| Crystal | Space group | Case | Method | Result | experiment |
|---|---|---|---|---|---|
| ScNiP | Pnma | - | DFT (r2SCAN) | volume 14 Å³/atom | - |
| cubic LaRu4Sb12 | Im-3 | - | DFT (PBEsol) | shear modulus 54 GPa; Young's modulus 139 GPa | - |
| cubic Na3AgIn2 | Fd-3m | - | DFT (r2SCAN) | volume 27 Å³/atom | volume 26.87 Å³/atom (diffraction) |
| monoclinic Ga4TiO8 | C2/m | interstitial N atom | r²SCAN, against HSE06's band edges | defect's donor level, below the conduction-band bottom 1.66 eV; defect's acceptor level, above the valence-band top 2.72 eV; defect's deepest level, from the nearer band edge 1.85 eV | - |